At the MS1 level, In$_{4}$Se$_{3}$S (space group R3m) (ε$_{biax}$ = +2% in the (0001) plane) shows a calculated VBM–CBM gap of 0.5 eV.

At the DFT-LDA level, Cu3S2Se (space group R3m) shows a calculated VBM–CBM gap of 0.0 eV.

At the hybrid DFT (HSE06) level, GaAl2As3 (space group I-4m2) (at 2 GPa) shows a calculated VBM–CBM gap of 2.1 eV.

At the hybrid DFT (HSE06) level, VW2CN2 (space group Amm2) (on the lattice of NbW2CN2) shows a calculated VBM–CBM gap of 0.0 eV.

According to DFT (r2SCAN), TaW$_{6}$ (space group R$\bar{3}$m) has a calculated VBM–CBM gap of 0.0 eV.

At the hybrid DFT (HSE06) level, Sc$_{5}$Al$_{2}$N$_{7}$ (space group R$\bar{3}$m) (ε$_{biax}$ = +1% in the (0001) plane) shows a calculated VBM–CBM gap of 1.3 eV.

At the DFT (r2SCAN) level, SrS2 (space group I4/mcm) shows a calculated VBM–CBM gap of 1.7 eV. In experiments on SrS2 (C2/c), the band gap is 2.47 eV (nanostructure, diffuse reflectance).

At the BLYP level, Pb$_{3}$CdS$_{2}$Se$_{2}$ (space group R3m) shows a calculated VBM–CBM gap of 0.7 eV.

At the DFT (r2SCAN) level, SnGe$_{3}$SeTe$_{3}$ (space group R3m) shows a calculated VBM–CBM gap of 0.3 eV.

At the LAK level, Si5CGe4 (space group I-4m2) (+3.6% shear strain between [110] and [001]) (remark: doubtful: so small a gap may close between the k-points) shows a calculated VBM–CBM gap of 0.1 eV.

According to RS-DDH, HgZn7Se8 (space group P3m1) has a calculated VBM–CBM gap of 1.4 eV.

According to hybrid DFT (HSE06), MgCdSe$_{2}$ (space group R3m) has a calculated VBM–CBM gap of 2.2 eV.